DFT results

Formula & Symmetry & Case & Theory & Remark & Result & observed \\
\hline
trigonal Al$_2$Tl$_2$SSe$_3$ & No. 156 & - & GW (G₀W₀@HSE06) & - & computed band gap 0.42 eV & - \\
trigonal CaCd$_2$As$_2$ & No. 164 & - & PET-OMAD-S (machine-learned potential) & - & volume 23.5 Å³/atom & volume = 23.99 Å³/atom (diffraction) \\
orthorhombic MgCu$_2$SiS$_2$Se$_2$ & No. 42 & - & DFT-PBEsol & - & bulk modulus 75 GPa & - \\
orthorhombic MnGa & No. 63 & - & DFT-r2SCAN & without LO-TO splitting & highest zone-center phonon 258 cm-1 & - \\
orthorhombic TaNbAsBi & No. 25 & - & PBEsol+DMFT & - & largest lasting moment of a d shell in the paramagnet 0.000 μB; largest instantaneous moment of a d shell 1.791 μB; mass enhancement of the quasiparticles 1.059 & - \\
wolframite-type ScTaO$_4$ & - & - & DFT-PBEsol & - & volume 11.6 Å³/atom & - \\
rhombohedral NaLaHf$_2$O$_6$ & No. 146 & - & DFT-HSE06 & - & computed band gap 5.84 eV & - \\
hexagonal La$_2$Ag$_6$AlGa$_3$ & No. 187 & - & DFT-r2SCAN & - & formation energy -0.27 eV/atom & - \\
ScInZnSe3 & Cmcm & - & DFT-r2SCAN & - & mean electronic relative permittivity 8.813; long-wavelength refractive index (mean over directions) 2.969 & - \\
tetragonal IrInO$_4$ & No. 109 & - & rMS-RPBEl & - & density of states within about 0.4 eV of the Fermi level 0.556 states/eV per atom & - \\
TaPd & P4/nmm & +1.6% uniaxial strain along [100] & MS-B86bl & - & volume 16.3 Å³/atom & - \\
RbCdSbBr3Cl3 & P1 & - & SCAN+rVV10 & - & computed band gap 3.36 eV & - \\
tetragonal CaTiGa & No. 129 & - & DFT-HSE06 & - & formation energy -0.27 eV/atom & - \\
orthorhombic RuSi & No. 63 & - & optB88-vdW & - & density of states within about 0.2 eV of the Fermi level 0.817 states/eV per atom; mean Fermi velocity 4.072 10⁵ m/s & - \\
tetragonal V$_5$Cr & No. 123 & - & PET-OMat-S (machine-learned potential) & - & formation energy -0.02 eV/atom & - \\
rhombohedral Sc$_2$InTe & No. 160 & - & mBEEF & doubtful & mean Fermi velocity 2.820 10⁵ m/s & - \\
tetragonal ZnZr$_2$Sn & No. 139 & - & DFT-PBEsol & - & resistivity times mean free path, ρλ (mean over directions) 12.93 10⁻¹⁶ Ω m²; resistivity times mean free path, ρλ (in the basal plane) 10.54 10⁻¹⁶ Ω m²; resistivity times mean free path, ρλ (along c) 23.73 10⁻¹⁶ Ω m²; Poisson's ratio (Hill average) 0.301; longitudinal speed of sound in a polycrystal 4.812 km/s; transverse speed of sound in a polycrystal 2.568 km/s & - \\
RbK2TlBr4 & P2/m, #10 & +1.2% biaxial strain in the (001) plane & DFT-r2SCAN & - & lattice constant a 8.290 Å; lattice constant b 4.791 Å; lattice constant c 8.146 Å; density 3.752 g/cm³; mean distance to the nearest neighbour 3.334 Å; shortest distance from Rb to its first shell of neighbours 3.420 Å & - \\
triclinic PdGeS$_4$ & No. 2 & - & HSE06+D3(BJ) & - & highest zone-centre vibration of the computed cell 383.3 cm⁻¹ & - \\
scheelite-type CaMoO4 & I41/a & - & r²SCAN+SOC & - & volume 13.0 Å³/atom & volume = 12.99 Å³/atom (298 K, diffraction) \\
trigonal VTiSn$_2$C$_4$ & No. 156 & - & PBEsol+DMFT & - & largest lasting moment of a d shell in the paramagnet 0.287 μB; largest instantaneous moment of a d shell 1.719 μB; mass enhancement of the quasiparticles 1.205 & - \\
tetragonal AlBAs$_2$ & No. 115 & -0.75% (001) biaxial strain & r²SCAN+D3(BJ) & - & volume 17.6 Å³/atom & - \\
Ag2ZnSnS4 & I-42m & +1% biaxial strain in the (110) plane & PET-OMAD-S (machine-learned potential) & - & lowest optical phonon at the zone centre (negative if imaginary) 48.97 cm⁻¹ & - \\
tetragonal Sr$_2$SnO$_3$F$_2$ & No. 129 & - & DFT-r2SCAN & - & volume 15.2 Å³/atom & - \\